First-principles data

Formula & Symmetry & System & expt. & Theory & Remark & Result \\
\hline
tetragonal AlIr$_2$Zn & #139 & - & - & HISS & - & calculated band gap 0.00 eV \\
LaAgMgCd4 & P4/mmm & - & - & HSE12s & - & volume 25.8 Å³ per atom \\
zinc-blende SZn & - & +4.5% shear strain between [110] and [001] & unstrained SZn (zincblende, F-43m): band gap 3.54 eV (300 K, direct) & r²SCAN & - & calculated band gap 2.55 eV \\
orthorhombic Pt$_2$W & #71 & at 8 GPa & - & r²SCAN & - & lattice constant a 2.747 Å; lattice constant b 3.929 Å; lattice constant c 8.230 Å; density 21.46 g/cm³; mean distance to the nearest neighbour 2.709 Å; shortest distance from Pt to its first shell of neighbours 2.690 Å \\
monoclinic ordered Sn$_{0.5}$Si$_{2.5}$N$_4$ & #6 & - & - & PET-MAD-S 1.6 (machine-learned potential) & - & longitudinal speed of sound in a polycrystal 9.019 km/s; transverse speed of sound in a polycrystal 4.940 km/s; elastic Debye temperature 730.8 K \\
tetragonal Ba$_2$MgOSr & #123 & - & - & vdW-DF & - & formation energy -1.25 eV per atom \\
orthorhombic Cd$_5$MgS$_6$ & #21 & - & - & GGA-PBEsol & - & volume 24.3 Å³ per atom \\
CuAu-ordered CuInS$_2$ & #115 & - & CuInS2 (chalcopyrite, I-42d): band gap 1.53 eV (single crystal, 300 K, spectroscopic ellipsometry) & TPSSh & - & calculated smallest direct gap 0.787 eV \\
tetragonal ordered SnS$_{0.2}$Se$_{0.8}$ & #139 & - & - & HSE & - & formation energy -0.38 eV per atom \\
cubic CdF$_6$K$_2$ & #225 & - & - & GGA-PBEsol & - & formation energy -1.90 eV per atom \\
B5P3AsSb & R3m & - & - & GGA-PBEsol & - & lowest optical phonon at the zone centre (negative if imaginary) 92.65 cm⁻¹; lattice thermal conductivity across the c axis at 300 K 209.0 W/(m K) \\
triclinic ordered Mg$_{0.5}$Cd$_{0.5}$GeP$_{1.5}$As$_{0.5}$ & #1 & +3% uniaxial strain along [010] & - & GGA-PBEsol & doubtful & static dielectric constant 14.4 \\